Computed values

Calculations on In<sub>3</sub>AlN<sub>4</sub> (Pm) (+1.5% biaxial strain in the (100) plane) with r²SCAN yield a longest N–X distance (X = first-shell neighbor) of 2.252 angstrom and an out-of-plane strain ε<sub>⊥</sub> for the (100) orientation of -1.066 %.
Calculations on Cr3O (P-31c) (+2.4% uniaxial strain along [0001], other dimensions held) with GGA-PBE yield a mean density of states in a window of roughly ±0.4 eV centred on E<sub>F</sub> of 1.180 states/eV per atom.
Calculations on Hf<sub>4</sub>VN<sub>5</sub> (R-3m) (on the lattice of Ti4VN5) with GGA-PBEsol yield a mean density of states in a window of roughly ±0.2 eV centred on E<sub>F</sub> of 0.324 states/eV per atom.
Calculations on Ni<sub>2</sub>InSn (Fm-3m) with rSCAN yield an atomic volume of 15 Å3/atom.
Calculations on LiAl2 (Fm-3m) with RPBE yield a heat of formation of 0.2 eV/atom.
Calculations on BaCd<sub>2</sub>CSe (P3m1) (-1% biaxial strain in the (0001) plane) with GGA-PBE yield an out-of-plane strain ε<sub>⊥</sub> for the (0001) orientation of 0.704 %.
Calculations on K<sub>2</sub>MgH<sub>4</sub> (I4/mmm) (+3.6% biaxial strain in the (001) plane, other dimensions held) with PBE+D3(BJ) yield an elastic strain energy of 7.225 meV/atom and an avg. in-plane stress (+ = tension) of 1.921 GPa.
Calculations on Co<sub>8</sub>GeSi<sub>7</sub> (R3) with GFN1-xTB (tight binding) (remark: without LO-TO splitting) yield a maximum zone-center phonon frequency (no LO-TO splitting) of 410 cm^-1.
Calculations on Ca<sub>2</sub>CuBiO<sub>4</sub> (P4/mmm) with PBE+D3(BJ) yield a mean density of states in a window of roughly ±0.2 eV centred on E<sub>F</sub> of 0.200 states/eV per atom.
Experimentally, MgZn2 (P63/mmc) has a volume of 16.23 Å³/atom (diffraction). With r²SCAN, we obtain for MgZn2 (C2/c) an atomic volume of 16 Å3/atom.
Experiment gives WC (P-6m2) at ambient pressure a volume of 10.38 Å³/atom (300 K, diffraction). With GGA-PBEsol, we obtain for WC (P6<sub>3</sub>/mmc) (at 10 GPa) an atomic volume of 10 Å3/atom.
When unstrained ZnS (F-43m) is measured, the highest zone-centre phonon is 277 cm⁻¹ (Raman scattering at room temperature). Calculations on zinc-blende ZnS (-1% biaxial strain in the (001) plane) with Stillinger-Weber (force field) (remark: without LO-TO splitting) yield a maximum zone-center phonon frequency (no LO-TO splitting) of 477 cm^-1.